Calculated properties

CaRbF3 in Pm-3m, no. 221
functional: PBE+D3
calculated band gap: 6.43 eV
observed: band gap = 10.9 eV